optB88-vdW gives a neutral hydrogen interstitial (Hᵢ) in cubic ZrMnF₆ in Fm3̄m (32-atom cell, from the pure elements) (remark: doubtful: it includes the strain energy of another functional's geometry) a defect formation energy of 2.00 eV. DFT-r2SCAN predicts that monoclinic Fe₂CdSr₃O₆ in C2/m has a calculated band-gap energy of 0.00 eV. r2SCAN0 gives trirutile Bi₂MgO₆ (100) (4.9 Å film) a calculated band-gap energy of 3.15 eV. As measured, Bi2MgO6 (P42/mnm) has a band gap of 1.8 eV (approximate, n-type conducting). DFT-r2SCAN predicts that platinum on the iridium site (Pt_Ir) in rhombohedral Co₃IrSi₄ in R3 (1 in 4) (remark: doubtful: it includes the strain energy of another functional's geometry) has a substitution energy E_sub of 0.60 eV. DFT-PBEsol predicts that Pb2SeS in P4/mmm has a calculated band-gap energy of 0.00 eV. In experiments on PbS0.5Se0.5 (alloy, Fm-3m), the band gap is 0.33 eV (300 K). DFT-PBE predicts that tetragonal SnTiSr₂O₆ (100) in I4/m (8.4 Å film) has a calculated lowest direct band-gap energy E_dir of 2.384 eV. MACE-MPA-0 (machine-learned potential) predicts that SnSe2 in P6222 (remark: doubtful: it relaxed to a cell whose proportions differ from the given one's by over 8%) has an E_form of -0.17 eV/atom. Experimentally, SnSe2 (P-3m1) has a formation enthalpy of -121.34 kJ/mol. DFT (LDA) predicts that orthorhombic TaTiSi₄ (110) in F222 (4.1 Å film) has an average nearest-neighbour interatomic distance of 2.490 Å, a distance between the top and bottom atomic planes of the slab of 2.300 Å and a minimum distance between any two atoms of 2.459 Å.